With DFT-PBE, we obtain for Ti3Fe10Si7 (space group I4/mmm) a theoretical band gap of 0.0 eV.

Calculations on trigonal Al4YC4 (space group P-3m1, #164) with DFT-r2SCAN yield a volume of 12 Å³ per atom.

Calculations on hexagonal SnRh3 (space group P6_3/mmc, #194) with DFT-PBE yield a density of 11.44 g/cm³, an energy above competing phases of 11 meV/atom, a cohesive energy of 5.33 eV/atom and a states at Fermi level of 0.85 per eV per atom.

Calculations on AlCr(BO3)2 (space group R-3) with DFT-HSE06 yield a net magnetic moment of 0.3 μB per atom.

With DFT-HSE06, we obtain for KBiF6 (space group P42/mcm) a theoretical least direct gap of 5.36 eV.

Calculations on orthorhombic WO3 (space group Pnma, #62) with DFT-r2SCAN yield a net magnetic moment of 0.0 μB per atom.

Calculations on cubic PbCsBr3 with r²SCAN+rVV10 yield a bulk modulus of 23 GPa. In experiments on PbCsBr3 (orthorhombic perovskite, Pnma), the bulk modulus is 17.5 GPa (300 K, high-pressure synchrotron powder XRD).

With DFT-r2SCAN, we obtain for tetragonal MnHf2Si2 (space group P4/mbm, #127) a volume of 16 Å³ per atom.

Calculations on monoclinic VLiK2O4 (space group C2/m, #12) with DD-r²SCANH yield an excess of the least direct gap over the band gap by DD-r2SCANH of 0.05 eV.

Calculations on tetragonal Cr5CoS8 (space group I-4m2, #119) (transition: Curie) with r²SCAN fit to orders, Monte Carlo yield a Curie temperature by the fit to orders of 369 K.

With DFT-HSE06, we obtain for orthorhombic NaRb5Se3 (space group Imm2, #44) a theoretical band gap of 2.7 eV.

With DFT-r2SCAN, we obtain for LiGaO2 (space group Cmc21) (no spin) a density of 5.01 g/cm³ and a cohesive energy of 4.67 eV/atom. In the lab, LiGaO2 (orthorhombic, class 2mm, Pna21) shows a density of 4.19 g/cm³.

Calculations on orthorhombic NiAgF3 (space group Pmn2_1, #31) with r²SCAN+U yield a volume of 13 Å³ per atom.

With DFT-r2SCAN, we obtain for tetragonal AuCuPdMg (space group P4/nmm, #129) a density of 10.79 g/cm³, a cohesive energy of 3.68 eV/atom and a states at Fermi level of 0.265 per eV per atom.

With DFT-r2SCAN, we obtain for orthorhombic IrMnHf2 (space group Cmcm, #63) a volume of 16 Å³ per atom.

Calculations on orthorhombic HoO3H3 (space group Imm2, #44) with r²SCAN+rVV10 (remark: 4f moments left out) yield a net magnetic moment of 0.0 μB per atom. In the lab, HoO3H3 (P63/m) shows a net moment of 1.09 μB/atom (along c, by magnetisation measurements, on a single crystal).

Calculations on trigonal Ga2CaLiGe2 (space group P-3m1, #164) with DFT-PBE yield a formation energy of -0.4 eV per atom.

With DFT-r2SCAN, we obtain for tetragonal ZrNi2Te2 (space group I-42d, #122) a formation energy of -0.6 eV per atom.

Calculations on tetragonal ReMn2O6 (space group P4_2/mnm, #136) with r²SCAN+rVV10 (remark: the magnetic order is undecided) yield a net magnetic moment of 1.0 μB per atom.

With r²SCAN+U, we obtain for NiFe2TiO6 (space group R3) a formation energy of -2.1 eV per atom.

Calculations on trigonal WOsLiO6 (space group P321, #150) (compare: mixture) with DFT (LDA) yield a volume in LDA of 9.93 Å³ per atom, a formation energy in LDA of -2.024 eV per atom and a largest moment on an atom in LDA of 0.00 μB.

With r²SCAN+rVV10, we obtain for CsHf2Se6 (space group Immm) a theoretical band gap of 0.0 eV.

With r²SCAN+rVV10 with independent particles and HSE06's gap, where absorption reaches 1 per μm, we obtain for rhombohedral MgBi2Se4 (space group R-3m, #166) (gap: HSE06, wavelength: 589, thickness: 500) a photon energy at which absorption reaches 1 per μm of 1.77 eV.

With r²SCAN+rVV10, we obtain for monoclinic Sc3CNF2 (space group P2/m, #10) a shear modulus of 51 GPa and a Young's modulus of 125 GPa.

With an optimally tuned hybrid (PBE-based, with a spin-orbit correction), we obtain for orthorhombic SnRbBr3 (space group Pna2_1, #33) a theoretical excess of the least direct gap over the band gap, by the optimally tuned hybrid of 0.00 eV.

Calculations on cubic AuLuSi (space group F-43m, #216) with DFT-r2SCAN yield a density of 10.50 g/cm³, an energy above competing phases of 107 meV/atom and a cohesive energy of 4.86 eV/atom.

Calculations on orthorhombic InBa2S3Br (space group Amm2, #38) with DFT-HSE06 yield a theoretical least direct gap of 3.12 eV.

Calculations on orthorhombic NbNS (space group Pmmn, #59) with r²SCAN+rVV10 yield a density of 4.45 g/cm³, an energy above competing phases of 69 meV/atom and a cohesive energy of 5.94 eV/atom.

Calculations on hexagonal RhSCl (space group P6_3mc, #186) with r²SCAN+rVV10 yield a density of 4.96 g/cm³, an energy above competing phases of -14 meV/atom and a cohesive energy of 4.19 eV/atom.

Calculations on Ba2AcSbO6 (space group R-3) with DFT-HSE06 yield a theoretical least direct gap of 5.78 eV, a density of 7.18 g/cm³ and an energy above competing phases of -34 meV/atom.

With DFT-r2SCAN, we obtain for monoclinic PdCoSb4 (space group P2/m, #10) a shear modulus of 48 GPa and a Young's modulus of 124 GPa.

With DFT-r2SCAN, we obtain for Mg2MnAs2 (space group Ibam) a volume of 20 Å³ per atom.